Computed values

Formula, Space group, Case, Method, Remark, Theoretical band gap [eV], experiment
SeO2, No. 26, +2% [010] uniaxial strain, r2SCAN+D4, -, 4.17, -
Ti2Ru2C3N, Cmmm, -, HSE, -, 0.00, -
In2Ga2AsBi3, No. 25, lattice parameters set to In2Ga2AsSb3 values, rev-vdW-DF2, -, 0.00, -
SrMnRhAs2, No. 22, -, HSE, doubtful: it relaxed to a cell whose proportions differ from the given one's by over 8%, 0.00, -
BaBi2Se4, No. 166, -, HSE12, -, 1.35, -
Sc3Au2Sn3, No. 189, lattice parameters set to Sc3Ir2Sn3 values, HSE, -, 0.00, -
RbLiZrF6, No. 149, -, HSE, -, 9.38, -
NbV3C4, No. 47, -, GGA-PBEsol, -, 0.00, -
NaGeP, No. 160, -, r²SCAN, -, 0.89, -
Ti2AgAl3, Cmmm, -, TPSS, -, 0.00, -
KAgCu2Br4, No. 23, -, GW (G₀W₀@r2SCAN), -, 3.18, -
2H-ScCuO2, P63/mmc, -2% uniaxial strain along [1-100], HSE12, -, 4.07, unstrained ScCuO2 (phase not stated): optical gap 3.3 eV
AcHgO6I, No. 149, "ε_biax = +3% in the (0001) plane, all other strains zero", HSE, -, 2.77, -
CrW3Cu4Al4, No. 107, -, HSE, -, 0.00, -
1T-PdSe2, -, -, GGA-PBEsol, -, 0.00, "PdSe2 (layered pentagonal, Pbca): band gap 0.5 eV (optical transmission and reflection)"
SnPt2S2Te2Se2, No. 8, -, HISS+SOC, -, 0.49, -